Computed values

With r²SCAN, we obtain for Ag3AlB8 [No. 191] (on the lattice of Mg3AlB8) a density of states N(E) averaged over approximately EF ± 0.4 eV of 0.221 states/eV per atom.

With DFT-LDA, we obtain for Ca10MgCd [No. 139] a density of states N(E) averaged over approximately EF ± 0.4 eV of 1.096 states/eV per atom.

Calculations on Ti3RuCoCu [No. 99] with r²SCAN yield a density of states N(E) averaged over approximately EF ± 0.4 eV of 0.865 states/eV per atom.

With r²SCAN, we obtain for TaZrSi [No. 139] a density of states N(E) averaged over approximately EF ± 0.4 eV of 0.580 states/eV per atom and a largest normal-mode wavenumber at the simulation cell's Brillouin-zone center of 396.2 1/cm.

With r²SCAN, we obtain for Hf4SeS [No. 38] a density of states N(E) averaged over approximately EF ± 0.4 eV of 0.423 states/eV per atom.

With LAK, we obtain for Al5NP3Sb [No. 8] a density of states N(E) averaged over approximately EF ± 0.4 eV of 0.052 states/eV per atom.

Calculations on C2Si3 [No. 8] with LAK yield a density of states N(E) averaged over approximately EF ± 0.4 eV of 0.200 states/eV per atom.

Calculations on LaAg2ZnIn [No. 63] with r²SCAN yield a density of states N(E) averaged over approximately EF ± 0.4 eV of 0.595 states/eV per atom and a largest normal-mode wavenumber at the simulation cell's Brillouin-zone center of 207.9 1/cm.

Calculations on Ta5Nb3Se4 [No. 107] with r2SCAN+D3(BJ) yield a density of states N(E) averaged over approximately EF ± 0.4 eV of 0.533 states/eV per atom, a largest normal-mode wavenumber at the simulation cell's Brillouin-zone center of 250.4 1/cm and an energy relative to the composition-weighted average of Ta2Se and Nb2Se in their P4/nmm forms of -30.36 meV atom⁻¹.

Calculations on Sr2MgZn [Cmmm] with GGA-PBEsol yield a density of states N(E) averaged over approximately EF ± 0.4 eV of 0.775 states/eV per atom.

With GGA-PBEsol, we obtain for BaInGe [No. 62] a density of states N(E) averaged over approximately EF ± 0.4 eV of 0.342 states/eV per atom.

With r²SCAN, we obtain for MgInZr8Cu2 [No. 139] a density of states N(E) averaged over approximately EF ± 0.4 eV of 0.789 states/eV per atom, a largest normal-mode wavenumber at the simulation cell's Brillouin-zone center of 254.8 1/cm and an energy relative to the composition-weighted average of MgZr4Cu and InZr4Cu in their P4/mmm forms of -18.80 meV atom⁻¹.

Calculations on MnGa4 [No. 229] (at 4 GPa) with rMS-RPBEl yield a density of states N(E) averaged over approximately EF ± 0.4 eV of 0.264 states/eV per atom and a largest local magnetic moment (spin contribution) of 1.399 μ_B. Experimentally, MnGa4 (cubic PtHg4 type, Im-3m) at ambient pressure has an ordered moment of 0.8 μB (for Mn, 1.5 K, neutron powder diffraction).

Calculations on NbVPt3Zn [I4/mmm] with HSE yield a density of states N(E) averaged over approximately EF ± 0.4 eV of 0.359 states/eV per atom and an energy relative to the composition-weighted average of V2Pt3Zn and Nb2Pt3Zn in their P4/mmm forms of -6.198 meV atom⁻¹.

Calculations on Mg2InHf3Ir6 [No. 71] with r²SCAN yield a density of states N(E) averaged over approximately EF ± 0.4 eV of 0.244 states/eV per atom.

With rVV10, we obtain for Zr3Te2 [I4/mmm] a density of states N(E) averaged over approximately EF ± 0.4 eV of 0.740 states/eV per atom.

With HISS, we obtain for HfZrPt2Ga4 [Amm2] a density of states N(E) averaged over approximately EF ± 0.4 eV of 0.270 states/eV per atom and a largest normal-mode wavenumber at the simulation cell's Brillouin-zone center of 262.4 1/cm.

Calculations on Co6Zn3Si2Ge [No. 65] (+2% biaxial strain in the (001) plane, other dimensions held) with r²SCAN yield a density of states N(E) averaged over approximately EF ± 0.4 eV of 0.563 states/eV per atom, an E(ε) − E(0) of 11.66 meV atom⁻¹ and a mean in-plane stress σ∥ (positive = tensile) of 8.228 GPa.

With DFT-LDA, we obtain for Zr4P2Se3S [No. 6] a density of states N(E) averaged over approximately EF ± 0.4 eV of 0.336 states/eV per atom.

Calculations on ZnZrBi [No. 129] with DFT-LDA yield a density of states N(E) averaged over approximately EF ± 0.4 eV of 0.486 states/eV per atom.

With r²SCAN, we obtain for CaInBi2 [No. 12] a density of states N(E) averaged over approximately EF ± 0.4 eV of 0.429 states/eV per atom and a largest normal-mode wavenumber at the simulation cell's Brillouin-zone center of 150.4 1/cm.

With rev-vdW-DF2, we obtain for W3Ta4Mo5 [No. 44] a density of states N(E) averaged over approximately EF ± 0.4 eV of 0.510 states/eV per atom.

With r²SCAN, we obtain for YInSc2Te2 [No. 99] a density of states N(E) averaged over approximately EF ± 0.4 eV of 0.826 states/eV per atom.

With r2SCAN+SOC, we obtain for W3ZrTi2N6 [No. 123] a density of states N(E) averaged over approximately EF ± 0.4 eV of 0.512 states/eV per atom.

Calculations on La4Rh4AgAu [No. 12] with HSE yield a density of states N(E) averaged over approximately EF ± 0.4 eV of 0.454 states/eV per atom.

With HSE, we obtain for HfAl2 [No. 191] a density of states N(E) averaged over approximately EF ± 0.4 eV of 0.395 states/eV per atom.

Calculations on WMoSi4C6 [No. 156] with r²SCAN yield a density of states N(E) averaged over approximately EF ± 0.4 eV of 0.290 states/eV per atom.

Calculations on Re2FeAl [No. 47] with r²SCAN yield a density of states N(E) averaged over approximately EF ± 0.4 eV of 0.711 states/eV per atom, a degree of spin polarisation around EF of -17.97 % and a largest local magnetic moment (spin contribution) of 2.556 μ_B.

With LAK, we obtain for Ta2Ru3VN6 [No. 187] (on the lattice of Ta2Nb3VN6) a density of states N(E) averaged over approximately EF ± 0.4 eV of 0.736 states/eV per atom.

With GGA-PBEsol, we obtain for SrSnP [No. 11] (remark: doubtful) a density of states N(E) averaged over approximately EF ± 0.4 eV of 0.385 states/eV per atom.

Calculations on CdTa3B8 [No. 191] with r2SCAN-L (remark: doubtful: it relaxed to a cell whose proportions differ from the given one's by over 8%) yield a density of states N(E) averaged over approximately EF ± 0.4 eV of 0.258 states/eV per atom.

Calculations on Ta6C5 [C2/m] with LAK yield a density of states N(E) averaged over approximately EF ± 0.4 eV of 0.300 states/eV per atom.